DFT results

GaBP2 [P-4m2] by PBEsol -> volume 15.5 Å³ per atom
ZrNb2Mo3N6 [P3m1] by r2SCAN -> volume 10.6 Å³ per atom
LaCeO3 [P3m1], (0001) in-plane biaxial strain of +2.4% by CHGNet 0.3.0 (machine-learned potential) -> volume 16.3 Å³ per atom
ThGa2C [R-3m] by r2SCAN+SOC -> volume 19.2 Å³ per atom
TiCoNi2Al2 [Amm2], at 4 GPa by PBEsol -> volume 12.0 Å³ per atom
ordered Sn0.375Si0.625 [Cmm2], -2% axial strain in the [100] direction by LDA -> volume 23.7 Å³ per atom
cuprite-type Ag2O by r2SCAN+D3(BJ) -> volume 17.6 Å³ per atom; vs experiment: volume = 17.50 Å³/atom (diffraction)
MnCoNi6 [Pmm2], +2% axial strain in the [010] direction by MEAM (force field) -> volume 11.3 Å³ per atom
ordered Mg0.5Zn0.5O [Pmn21], (001) in-plane biaxial strain of +1.6% by PBE -> volume 12.5 Å³ per atom
Zr6C5 [C2/m] by PET-OMAD-S (machine-learned potential) -> volume 14.0 Å³ per atom
Co4GeSi [P-6m2] by PBE -> volume 11.1 Å³ per atom
L12 Pt3Fe by PBE (remark: not the ground state) -> volume 15.0 Å³ per atom; vs experiment: volume = 14.42 Å³/atom (diffraction)
CdZnS2 [P3m1] by LDA -> volume 21.4 Å³ per atom
ordered InGa0.5Al0.5O3 [P-6m2], -1.5% axial strain in the [11-20] direction by MACE-MPA-0 (machine-learned potential) -> volume 11.6 Å³ per atom
CuS [P42/mmc], -1.6% axial strain in the [100] direction by PBEsol -> volume 17.2 Å³ per atom; vs experiment: unstrained CuS (P63/mmc): volume = 16.96 Å³/atom (295 K, diffraction)
RuAg [P4/mmm] by PBE -> volume 15.8 Å³ per atom
AuSn8Sb [C222], at 4 GPa by r2SCAN -> volume 25.8 Å³ per atom
HfAu2 [I4/mmm] by PBE -> volume 18.6 Å³ per atom
Ag6S2HCl [C2] by PBEsol (remark: doubtful) -> volume 18.5 Å³ per atom
AsFe2SbO6 [R3m] by MACE-MPA-0 (machine-learned potential) (remark: not the ground state) -> volume 14.1 Å³ per atom
Ruddlesden-Popper Sr2MoO4, at 6 GPa by SevenNet-l3i5 (machine-learned potential) -> volume 14.4 Å³ per atom
ordered W0.25Mo0.75 [P2/m] by PET-MAD-S 1.6 (machine-learned potential) -> volume 15.9 Å³ per atom
NaCr6Ag2O12 [P-3] by PBE+U -> volume 10.8 Å³ per atom
moissanite-6H (SiC), P63mc (form 2) before relaxation by non-SCC DFTB (tight binding) -> volume 10.5 Å³ per atom; vs experiment: volume = 10.36 Å³/atom (6-layer polytype, diffraction)
B-phase VO2, -3% axial strain in the [100] direction by MACE-MPA-0 (machine-learned potential) -> volume 11.9 Å³ per atom; vs experiment: unstrained VO2 (C2/m): volume = 11.42 Å³/atom (diffraction)
NaH6TeO6F [R3], -1.6% axial strain in the [0001] direction by PET-OMAD-S (machine-learned potential) -> volume 9.4 Å³ per atom
NbMoN2 [P-3m1] by r2SCAN -> volume 10.5 Å³ per atom
TaNbN2 [Pmma], +0.5% uniaxial strain along [010] by r2SCAN -> volume 10.7 Å³ per atom
zinc-blende CdSe [F-43m] by MACE-MPA-0 (machine-learned potential) -> volume 30.3 Å³ per atom; vs experiment: CdSe (P63mc): volume = 28.05 Å³/atom (diffraction)
CoCuSnBi [P3m1] by PBE -> volume 19.3 Å³ per atom
FeV3O7 [R-3] by PBE+U -> volume 11.7 Å³ per atom
GeSi3 [P3m1], -1.6% uniaxial strain along [0001] by Tersoff (force field) -> volume 20.4 Å³ per atom